Computed values

We ran DFT-r2SCAN on Ca2Co2BSi (space group Immm) (remark: without LO-TO splitting) and found that its ω$_{max}$(Γ) is 814 cm⁻¹.

We ran DFT-PBEsol on orthorhombic In$_3$PdPt$_2$Zn$_3$Zr$_3$ (space group Imm2, No. 44) (10 GPa) (remark: without LO-TO splitting) and found that its ω$_{max}$(Γ) is 232 cm⁻¹.

When trigonal Hf$_2$S$_3$Se$_3$Zr (space group P3m1, No. 156) (0.5 GPa) is calculated with MACE-MPA-0+D3(BJ) (machine-learned potential) (remark: without LO-TO splitting), the ω$_{max}$(Γ) is 320 cm⁻¹.

We ran DFT-PBEsol on tetragonal CrNi$_4$ (space group I4/m, No. 87) (lattice fixed to that of MoNi$_4$) (remark: without LO-TO splitting) and found that its ω$_{max}$(Γ) is 248 cm⁻¹.

When orthorhombic Ag$_2$PdPt$_5$ (space group Immm, No. 71) is calculated with PET-OMat-S (machine-learned potential) (remark: without LO-TO splitting), the ω$_{max}$(Γ) is 208 cm⁻¹.

We ran vdW-DF2 on tetragonal CdGeSe$_2$ (space group P4/mmm, No. 123) (remark: without LO-TO splitting) and found that its ω$_{max}$(Γ) is 116 cm⁻¹.

When A15 Fe (space group Pm-3n) (+2.4% biaxial strain in the (001) plane) is calculated with DFT-r2SCAN (remark: without LO-TO splitting), the ω$_{max}$(Γ) is 392 cm⁻¹.

When rhombohedral Bi$_3$ScSe$_3$Te$_3$ (space group R3m, No. 160) is calculated with PET-MAD-S 1.6+D3(BJ) (machine-learned potential) (remark: without LO-TO splitting), the ω$_{max}$(Γ) is 238 cm⁻¹.

When Mo4W5 (space group P-3m1) (+3% shear strain between [1-100] and [0001]) is calculated with DFT-PBEsol (remark: without LO-TO splitting), the ω$_{max}$(Γ) is 259 cm⁻¹.

When rhombohedral ILaNa$_2$O$_6$ (space group R$\bar{3}$, No. 148) ((11$\bar{2}$0) plane strained biaxially by +2%) is calculated with DFT-PBEsol (remark: without LO-TO splitting), the ω$_{max}$(Γ) is 718 cm⁻¹.

We ran DFT-r2SCAN on tetragonal W$_2$Zr$_3$ (space group I4/mmm, No. 139) (remark: without LO-TO splitting) and found that its ω$_{max}$(Γ) is 215 cm⁻¹.

When orthorhombic O$_6$P$_2$Pd (space group Pmna, No. 53) (uniaxial strain ∥ [100]: +3%) is calculated with MACE-MPA-0 (machine-learned potential) (remark: without LO-TO splitting), the ω$_{max}$(Γ) is 1099 cm⁻¹.

We ran DFT-r2SCAN on tetragonal AuInNi$_2$ (space group I$\bar{4}$m2, No. 119) (remark: without LO-TO splitting) and found that its ω$_{max}$(Γ) is 202 cm⁻¹.

When monoclinic As$_2$Hg$_3$I$_2$ (space group C2/m, No. 12) (1 GPa) is calculated with MACE-MPA-0+D3(BJ) (machine-learned potential) (remark: without LO-TO splitting), the ω$_{max}$(Γ) is 207 cm⁻¹.

When rhombohedral Ge$_3$N$_8$SiSn$_2$ (space group R3m, No. 160) (uniaxial strain ∥ [0001]: -1.5%) is calculated with DFT-PBEsol (remark: without LO-TO splitting), the ω$_{max}$(Γ) is 888 cm⁻¹.

We ran MACE-MPA-0 (machine-learned potential) on trigonal AuCuGa (space group P3m1, No. 156) (remark: without LO-TO splitting) and found that its ω$_{max}$(Γ) is 176 cm⁻¹.

When tetragonal Cd$_2$HgMgSe$_4$ (space group I$\bar{4}$2m, No. 121) ((001) plane strained biaxially by +1.2%) is calculated with PET-MAD-S 1.6 (machine-learned potential) (remark: without LO-TO splitting), the ω$_{max}$(Γ) is 277 cm⁻¹.

When tetragonal BaCd$_3$Te$_4$ (space group P4/mmm, No. 123) is calculated with rev-vdW-DF2 (remark: without LO-TO splitting), the ω$_{max}$(Γ) is 163 cm⁻¹.

We ran DFT-r2SCAN on orthorhombic AlInRaTe$_4$ (space group I222, No. 23) (+2.4% strain along [100], no Poisson relaxation) (remark: without LO-TO splitting) and found that its ω$_{max}$(Γ) is 304 cm⁻¹.

We ran EAM (force field) on cubic Al$_2$MoNi (space group Fm$\bar{3}$m, No. 225) ((001) plane strained biaxially by +1%) (remark: without LO-TO splitting) and found that its ω$_{max}$(Γ) is 246 cm⁻¹.

We ran r²SCAN+D3(BJ) on cubic F$_4$Ge (space group I$\bar{4}$3m, No. 217) (remark: without LO-TO splitting) and found that its ω$_{max}$(Γ) is 753 cm⁻¹.

When L21 AlCu$_2$Ti ((110) plane strained biaxially by +2%) is calculated with DFT-r2SCAN (remark: without LO-TO splitting), the ω$_{max}$(Γ) is 304 cm⁻¹.

Experimentally, unstrained In2S3 (tetragonal defect spinel, I41/amd) has a highest zone-centre phonon of 367 cm⁻¹ (Raman scattering). We ran PET-OMAD-S (machine-learned potential) on ε-In$_2$S$_3$ (under +1.5% shear between [0001] and [1$\bar{1}$00]) (remark: without LO-TO splitting) and found that its ω$_{max}$(Γ) is 337 cm⁻¹.

We ran DFT-r2SCAN on tetragonal O$_2$P$_2$Te (space group I4/mmm, No. 139) (remark: without LO-TO splitting) and found that its ω$_{max}$(Γ) is 423 cm⁻¹.